- LuScSi2O7 [C2], Ca substituting for Sc, 1 in 4: r2SCAN calculated largest gap near EF 5.028 eV, calculated energy of the lowest unoccupied state relative to the highest occupied state 0.000 eV
- PtNiTe2 [R3m], (11-20) surface, 7.8 Å film: PBEsol ⟨dNN⟩ 2.515 Å, extent of the slab's atomic coordinates along the surface normal 6.258 Å, minimum nearest-neighbour distance 2.465 Å
- ScAl3O6 [P-3m1], Al(Sc) (q = 0) center, supercell size: 40 atoms, reference: pure elements: SCAN (remark: doubtful: it includes the strain energy of another functional's geometry) formation energy E_f 1.46 eV
- Li4Mg2AuGa [R3m], (11-20) surface, t_film = 6.9 Å: RPBE+D3 (remark: doubtful) N(E) within ~0.2 eV of EF 0.494 states/eV per atom
- Ti3Ta3Al2C4 [P-3m1], Ga(Al) center, doped with 25% gallium: LAK N(E) within ~0.4 eV of EF 0.265 states/eV per atom
- MoRuN2 [P63/mmc], (11-20) surface, t_film = 5.8 Å: PBE ⟨dNN⟩ 2.032 Å, extent of the slab's atomic coordinates along the surface normal 4.281 Å, minimum nearest-neighbour distance 2.005 Å
- PtNiGe2 [P21/m], (010) surface, t_film = 5.4 Å: PBE N(E) within ~0.2 eV of EF 0.523 states/eV per atom
- ε-indium monoselenide [P-6m2]: LDA (remark: doubtful: it includes the strain energy of another functional's geometry) E_form -0.47 eV per atom; vs expt.: InSe (phase not stated): formation enthalpy = -28.2 kcal/mol, or -0.611 eV/atom (298 K, combustion calorimetry)
- ScGe2SbSe5 [P3m1]: rev-vdW-DF2 unit-cell edge length a 3.961 Å, c lattice constant 15.98 Å, D_calc 5.405 g cm⁻³, ⟨dNN⟩ 2.745 Å, average spacing between adjacent layers 15.98 Å
- HfTiSi2 [Pmn21], (100) surface, t_film = 7.4 Å: PBE (remark: doubtful: it includes the strain energy of another functional's geometry) surface energy σ 1.88 J m⁻²
- RhCoAl2 [P4/mmm], V(Co) (q = 0) center, supercell size: 32 atoms, reference: pure elements: PBE formation energy E_f 1.08 eV
- Ti3IrSi4 [Pm], Ge substituting for Si (site 2 of 4), 25% Ge: PBE (remark: doubtful: the average over energy may be far from the value at the Fermi level itself, and can even change the other way) N(E) within ~0.4 eV of EF 0.552 states/eV per atom
- Cd2SeTe [Pmn21]: LAK calculated largest gap near EF 1.047 eV, calculated energy of the lowest unoccupied state relative to the highest occupied state 1.047 eV
- tungsten disulfide [P63/mmc], sheet, 1 monolayer: HSE06 electron affinity 3.60 eV; vs expt.: WS2 (R3m): electron affinity = 3.62 eV (film, 1 layer, inverse photoemission with UPS)
- CoPdNi [I4mm]: PBE unit-cell edge length a 2.630 Å, c lattice constant 10.83 Å, D_calc 9.932 g cm⁻³, ⟨dNN⟩ 2.513 Å, minimum nearest-neighbour distance 2.454 Å
- Y2CN3Br [Cmmm], O substituting for N (next to 1 C), 8.33% O: PBE M_tot per cell 1 μ_B, max. atomic spin moment ms 0.033 μ_B